Within r²SCAN, CuPtAl2 [Pmmm] is found to have an average volume per atom of 13.7 A^3/atom. Ag4TiTe4 [I-42m] (-4.5% biaxial strain in the (110) plane, other dimensions held) was studied in HSE, where its theoretical min. direct gap equals 1.897 eV, its strain-induced change in total energy equals 36.80 meV/atom and its mean biaxial stress (tension positive) equals -4.951 GPa. Within r2SCAN+SOC, C15 TaV2 [Fd-3m] (-3% uniaxial strain along [110], other dimensions held) is found to have an electronic density of states near the Fermi level (within about 0.2 eV) of 1.206 states/eV per atom, a strain-induced change in total energy of 11.65 meV/atom and a uniaxial stress (tension positive) of -8.643 GPa. zinc-blende InP [F4̄3m] (applied [110]–[001] shear of +2.4%) was studied in PET-OMAD-S (machine-learned potential), where its strain-induced change in total energy equals 2.029 meV/atom and its shear component of the stress tensor equals 1.045 GPa. TiCu2Zn [Fm-3m] was studied in GGA-PBEsol, where its resistivity ρ at 300 K equals 17.5 μΩ-cm. Within GGA-PBEsol, cubic AlAs ((001) in-plane biaxial strain of +0.75%) (remark: without LO-TO splitting) is found to have a highest optical phonon frequency at Γ of 351 cm⁻¹. In the lab, unstrained AlAs (zinc blende, F-43m) shows a highest zone-centre phonon of 363 cm⁻¹ (Raman). Mo1 O4 Zn1 [I4₁/a] was studied in GGA-PBEsol (remark: without LO-TO splitting), where its highest optical phonon frequency at Γ equals 849 cm⁻¹. When Mo1 O4 Zn1 (P2/c) is measured, the highest zone-centre phonon is 878 cm⁻¹ (powder, FT-Raman). KAg2Sb [Fm-3m] (on the lattice of KNa2Sb) was studied in AM05, where its theoretical VBM–CBM gap equals 0.00 eV. Ta1 W3 [P2/m] was studied in rMS-RPBEl, where its average volume per atom equals 16.2 A^3/atom. Within GGA-PBEsol, Au2 Ba1 Mg1 Zn1 [I4̄m2] is found to have an electronic density of states near the Fermi level (within about 0.2 eV) of 0.431 states/eV per atom, a shear modulus (VRH average) of 19.57 GPa, a Young's modulus (Voigt–Reuss–Hill average) of 52.85 GPa, a C11 of 78.08 GPa, a C12 of 45.58 GPa and a C13 of 50.71 GPa. Within GGA-PBEsol, L21 HfRh₂Al is found to have a theoretical VBM–CBM gap of 0.00 eV. Co3 Ru1 Zr2 [R3̄m] was studied in PBEsol+DMFT, where its highest long-lived on-site d-electron moment in the paramagnetic (PM) phase equals 0.288 Bohr magnetons, its maximum short-time (τ = 0) d-shell moment equals 1.508 Bohr magnetons and its ratio of the quasiparticle effective mass to the band mass equals 1.403.